Simulation summary

Compound & Space group & Case & Functional & Remark & Volume per atom [Å³ per atom] & measured \\
\hline
PtV$_{2}$Zr$_{2}$Se$_{10}$ & P3m1 & - & rev-vdW-DF2 & - & 22 & - \\
Be$_{4}$HgSe$_{2}$Te$_{3}$ & R3m & - & HSE06 & - & 22 & - \\
Ga$_{2}$Fe & P4/mmm & - & r2SCAN & not the ground state; doubtful & 15 & - \\
AlInS$_{3}$ & R3c & -1% isotropic strain within the (0001) plane & PBEsol & - & 19 & - \\
Mg$_{3}$Cr & I4/mmm & - & HSE06 & - & 21 & - \\
WV$_{3}$Ta$_{2}$ & R$\bar{3}$m & -2% isotropic strain within the (11$\bar{2}$0) plane & r2SCAN & - & 15 & - \\
Al$_{3}$GaNAs$_{3}$ & P3m1 & - & PET-OMAD-S (machine-learned potential) & - & 19 & - \\
GaZnAgSe$_{3}$ & Cm & +1% uniaxial strain parallel to [010] & r2SCAN & - & 24 & - \\
Ag5In2Sn & I4/mmm & - & PET-OMat-S (machine-learned potential) & - & 21 & - \\
CuNpS$_{2}$ & P2$_{1}$/c & - & LDA & - & 17 & - \\
TiPd7 & Fm-3m & at 3 GPa & optB86b-vdW & - & 15 & - \\
Cu2CdSiS4 & Ama2 & - & PET-OMat-S (machine-learned potential) & - & 21 & Cu2CdSiS4 (Pmn21): volume 19.24 Å³/atom (diffraction) \\
Al$_{2}$Co$_{3}$Ta & P4/mmm & - & MACE-MPA-0 (machine-learned potential) & - & 13 & - \\
C$_{9}$H$_{3}$Cl$_{2}$NO$_{2}$S & C2/c & pressurized to 3 GPa & r2SCAN+D4 & - & 11 & C9H3Cl2NO2S (C2/c) at ambient pressure: volume 13.11 Å³/atom (120 K, diffraction) \\
CuCaBr$_{6}$ & R$\bar{3}$ & - & PBEsol & - & 27 & - \\
CrV$_{2}$TaN$_{4}$ & R3m & - & PET-OMat-S (machine-learned potential) & - & 9 & - \\